r2SCAN predicts that intermetallic Cu4CdSn [C2/m, no. 12] has a formation energy of 0.09 eV/atom.
vdW-DF predicts that intermetallic HfNb3Pt8 [Immm, no. 71] (remark: doubtful: it includes the strain energy of another functional's geometry) has a formation energy of -0.77 eV/atom.
r2SCAN predicts that intermetallic WPd3Cu2 [P4/mmm, no. 123] (+2% biaxial strain in the (001) plane, other dimensions held) (remark: doubtful) has an energy relative to the unstrained cell of 14.19 meV/atom.
r2SCAN gives CoGaGe [Pnma] (-2.25% biaxial strain in the (001) plane) a longest distance from Co to its first shell of neighbours of 2.627 Å and a strain normal to the (001) plane of 2.127 %.
LDA predicts that intermetallic Co2Rh4Ni5 [P-1, no. 2] has a net magnetic moment of 0.61 μB/atom.
HSE06 predicts that intermetallic Au7AgPdSn3 [Imm2, no. 44] has a calculated band gap of 0.00 eV.
PBEsol predicts that Ru3RhCo6 [P3m1] (+4.5% uniaxial strain along [1-100], other dimensions held) has a net magnetic moment of 0.81 μB/atom.
r2SCAN predicts that BaRu2GeP [I4mm, no. 107] has a volume of 20.6 Å³/atom.
optPBE-vdW gives palladium selenide (PdSe) [R-3m, no. 166] a volume of 20.4 Å³/atom. Experimentally, PdSe (P42/mbc) has a volume of 19.50 Å³/atom (153 K, diffraction).
LDA gives Ni (+1% biaxial strain in the (110) plane) an orbital moment of the most magnetic element of 0.046 μB, an energy relative to the unstrained cell of 2.787 meV/atom and a mean in-plane stress, positive in tension of 4.652 GPa.
PET-OMAD-S (machine-learned potential) predicts that NaScSe2 [P63/mmc] (on the lattice of NaScS2) has an elastic constant C44 of 35.09 GPa, a Poisson's ratio (Hill average) of 0.324, a longitudinal speed of sound in a polycrystal of 5.011 km/s, a transverse speed of sound in a polycrystal of 2.558 km/s and an elastic Debye temperature of 315.0 K.
PET-OMat-S (machine-learned potential) predicts that intermetallic AgCu3Al6 [P3m1, no. 156] (remark: without LO-TO splitting) has a highest zone-center phonon frequency of 334 cm-1.
MACE-MPA-0 (machine-learned potential) gives PbB2HfO6 [R-3, no. 148] a shear modulus (Hill average) of 46.19 GPa, a Young's modulus (Hill average) of 120.8 GPa, an elastic constant C11 of 219.4 GPa, an elastic constant C12 of 73.96 GPa, an elastic constant C13 of 70.09 GPa and an elastic constant C33 of 118.5 GPa.
MACE-MPA-0 (machine-learned potential) predicts that Cr4GeC2As [P-6m2, no. 187] has a bulk modulus of 154 GPa.
SOGGA11 gives cobalt boride (Co2B) [I4/mcm, no. 140] (+1% uniaxial strain along [110], other dimensions held) a net magnetic moment of 0.67 μB/atom. In experiments on Co2B (I4/mcm), the net moment is 0.54 μB/atom (at a low temperature, by magnetometry, on a single crystal).
HSE06 gives Mg2Zn4Se5Te [Cm, no. 8] (+1% biaxial strain in the (100) plane) a longest distance from Mg to its first shell of neighbours of 2.740 Å and a strain normal to the (100) plane of -0.671 %.
PBEsol predicts that magnesium mercury telluride (MgHg5Te6) [P3m1, no. 156] has a volume of 34.5 Å³/atom.
PBEsol predicts that tungsten aluminum oxide (WAlO4) [Cm, no. 8] has a density of states within about 0.4 eV of the Fermi level of 0.195 states/eV per atom and an energy relative to the C2/m order of 131.8 meV/atom.
WC predicts that ordered Si0.5Sn0.5 [P63mc, no. 186] has a volume of 27.4 Å³/atom.
r²SCAN+rVV10 predicts that Na2IrF6 [P-31m] (-0.5% biaxial strain in the (0001) plane) has a largest spin moment on one atom of 0.600 μB.
HSE06 predicts that cesium niobium oxide (Cs3NbO4) [I-42m, no. 121] (on the lattice of Rb3NbO4) has a calculated band gap of 4.91 eV.
HSE06+BSE gives γ-Si3N4 [Fd-3m] (+3% biaxial strain in the (111) plane) a reflectance at 589 nm of 15.99 % and a refractive index at 589 nm of 2.332. As measured, unstrained Si3N4 (amorphous) has a refractive index of 2 (at 1060 nm, 298 K).
PBEsol predicts that thallium copper oxide (TlCu7O4) [C2/m, no. 12] has a mean electron effective mass of 0.15 m_e.
HSE06 predicts that ordered CdSe0.2Te0.8 [I-4m2, no. 119] has a formation energy of -0.63 eV/atom.